{"formula": "TaNb3AsP3", "sg": "Cm", "case": "Ge substituting for P (site 3 of 3), 1 in 9", "xc": "r2SCAN+D3(BJ)-ATM", "DOS within ~0.4 eV of EF [states/eV per atom]": 0.269}
{"formula": "tetragonal Cr2CuS4", "sg": "I41/amd, #141", "xc": "vdW-DF-C09", "DOS within ~0.4 eV of EF [states/eV per atom]": 0.396, "near-EF spin polarization [%]": 79.88, "maximum site-projected spin moment [Bohr magnetons]": 2.563}
{"formula": "Pt2HgSe3", "sg": "P-3m1", "xc": "PBEsol", "DOS within ~0.4 eV of EF [states/eV per atom]": 0.181}
{"formula": "C49 HfSi2", "xc": "r2SCAN", "DOS within ~0.4 eV of EF [states/eV per atom]": 0.253}
{"formula": "MoTe2", "case": "neutral tellurium vacancy (V_Te) (site 2 of 2) in a sheet, 36-atom cell", "xc": "RPBE", "DOS within ~0.4 eV of EF [states/eV per atom]": 0.316}
{"formula": "Hf2TiCN2", "sg": "P3m1", "case": "neutral Hf vacancy (next to 3 C and 3 N), 24-atom cell", "xc": "PBE", "DOS within ~0.4 eV of EF [states/eV per atom]": 0.190}
{"formula": "orthorhombic AlCoPtTi", "sg": "Pmmm, #47", "case": "nickel substitutional on platinum (Ni_Pt), 25% Ni", "xc": "WC", "DOS within ~0.4 eV of EF [states/eV per atom]": 0.862, "near-EF spin polarization [%]": 6.83, "net magnetic moment of the simulation cell (spin only) [Bohr magnetons]": 2.967, "maximum site-projected spin moment [Bohr magnetons]": 0.652}
{"formula": "tetragonal Co3Fe8Mn4Ni", "sg": "I4mm, #107", "xc": "PBEsol", "DOS within ~0.4 eV of EF [states/eV per atom]": 1.044, "near-EF spin polarization [%]": 20.02, "maximum site-projected spin moment [Bohr magnetons]": 2.548, "energy relative to the composition-weighted average of MnFe2Co and MnFe2Ni in their P4mm forms [meV/atom]": 1.863}
{"formula": "tetragonal Ge2LaMn2", "sg": "I4/mmm, #139", "xc": "r2SCAN", "DOS within ~0.4 eV of EF [states/eV per atom]": 0.746, "near-EF spin polarization [%]": -10.83, "maximum site-projected spin moment [Bohr magnetons]": 3.206, "experiment": "ordered moment = 3 μB (for Mn, 2 K, neutron diffraction)"}
{"formula": "hexagonal MoSe4Ta", "sg": "P-6m2, #187", "case": "neutral selenium antisite on the molybdenum site (Se_Mo), 24-atom cell", "xc": "optB88-vdW", "DOS within ~0.4 eV of EF [states/eV per atom]": 0.534}
{"formula": "monoclinic AlMgSi4", "sg": "P2/m, #10", "xc": "PBE", "remark": "doubtful", "DOS within ~0.4 eV of EF [states/eV per atom]": 0.235, "maximum zone-centre vibrational frequency of the computational cell [cm^-1]": 446.4}
{"formula": "fcc Ti", "xc": "LDA", "DOS within ~0.4 eV of EF [states/eV per atom]": 1.635}
{"formula": "orthorhombic Au2P2Pb", "sg": "Cmcm, #63", "case": "neutral gold antisite on the lead site (Au_Pb), 30-atom cell", "xc": "LAK", "DOS within ~0.4 eV of EF [states/eV per atom]": 0.300}
{"formula": "orthorhombic CGeSi2", "sg": "Pmn21, #31", "xc": "r2SCAN+D3(BJ)", "DOS within ~0.4 eV of EF [states/eV per atom]": 0.164}
{"formula": "trigonal NbS3SeW", "sg": "P3m1, #156", "case": "neutral interstitial hydrogen (H_i), 24-atom cell", "xc": "r2SCAN", "DOS within ~0.4 eV of EF [states/eV per atom]": 0.264}
{"formula": "Hf3ZrSn4Te16", "case": "sheet", "xc": "LDA", "DOS within ~0.4 eV of EF [states/eV per atom]": 0.407, "alloy formation energy referenced to the corresponding ZrSnTe4 and HfSnTe4 sheets [meV/atom]": -0.066}